DFT results

Sr2CuTeO6 in I4/m | SevenNet-0 (machine-learned potential) | V/N 13.1 Å³ per atom [experiment: volume 12.49 Å³/atom (diffraction)]
SnCsI2Br perovskite in P4/mmm, tetragonal, uniaxially strained by -1.5% along [100] | PBE+D3 (remark: doubtful: the gap is so narrow that the bands may be crossed or inverted) | calculated lowest direct band-gap energy E_dir 0.034 eV [experiment: SnCsI2Br (alloy, Pm-3m): band gap 1.41 eV (film, 295 K, diffuse reflectance)]
V4TaSi3 in I4/mcm, tetragonal | PBEsol | enthalpy of formation -0.54 eV atom⁻¹
Cd2CaP2 in P-3m1, trigonal | PBE | V/N 22.8 Å³ per atom [experiment: volume 22.28 Å³/atom (diffraction)]
TiSnPb2O6 in Pmm2, orthorhombic | PBE | V/N 14.9 Å³ per atom
Pb2RbCsBr6 in P4/mmm, tetragonal | PBE | V/N 43.1 Å³ per atom
Sb2STe2, sheet, +2.25% biaxial strain in its plane | PBEsol (remark: doubtful: the k-points may have missed a band edge, or a crossing of bands) | CBM depth below vacuum 5.14 eV
TaHfGeO6 in Imm2, orthorhombic | PBEsol | calculated energy band gap 0.00 eV
MoW2NbSe8 in Pmm2, orthorhombic, (010) plane strained biaxially by -2.25%, remaining dimensions unchanged | PBE+D3(BJ) (remark: doubtful) | electronic DOS in a window of about ±0.4 eV centered on the Fermi energy 0.284 states/eV per atom
InScY6N8 in C2/m, monoclinic | LDA | electron effective mass m* 0.26 m0
RuZrSr2O6 in P4/mmm, tetragonal | PBE | enthalpy of formation -2.54 eV atom⁻¹
4H-ZnS, biaxially strained by -0.8% in the (0001) plane | PBEsol | strain component in the direction normal to (0001) 0.520 %
AlAuSb4O12 in P2/m, monoclinic | SevenNet-l3i5 (machine-learned potential) (remark: without LO-TO splitting) | maximum zone-center phonon frequency (no LO-TO splitting) 645 cm^-1
Al2Co in I4/mmm, tetragonal | RPBE | V/N 13.0 Å³ per atom
anti-K2NiF4-type Ca4Sb2O | PBE | V/N 26.0 Å³ per atom [experiment: volume 25.53 Å³/atom (diffraction)]
Tl2V4O9 in C2/m | PBE+U | net spin moment 0.27 μ_B/atom
Cd4STe3 in Pm, monoclinic | MACE-MPA-0 (machine-learned potential) | V/N 31.7 Å³ per atom
Zn3Mg2O5 in Imm2, orthorhombic | SevenNet-l3i5 (machine-learned potential) | V/N 12.3 Å³ per atom
Ce2RuAlO6 in P4/mmm | PBEsol | ρ_calc 7.502 g cm⁻³ | average nearest-neighbor distance 2.043 Å | a 3.833 Å | unit-cell edge length c 7.599 Å | average distance from the Ce site to its 12 nearest neighbors 2.703 Å
fluorite-type Al2Cu in Fm-3m | LDA | lowest zone-center optical phonon frequency (negative if imaginary) 269.6 cm^-1
PbSi3C4 in Pmm2, orthorhombic | GFN1-xTB (tight binding) | lowest zone-center optical phonon frequency (negative if imaginary) 125.7 cm^-1
Na2AlBZrO6 in R3m, rhombohedral | PBE | calculated lowest direct band-gap energy E_dir 3.010 eV
delafossite RhCuO2 in R-3m, rhombohedral, biaxially strained by +1.2% in the (0001) plane | PBE | calculated lowest direct band-gap energy E_dir 1.045 eV
Fe3C in Cmcm, orthorhombic, at a pressure of 6 GPa | PBE | electronic DOS in a window of about ±0.2 eV centered on the Fermi energy 0.845 states/eV per atom | DOS spin polarization near E_F -10.13 % | largest on-site spin moment 1.796 Bohr magnetons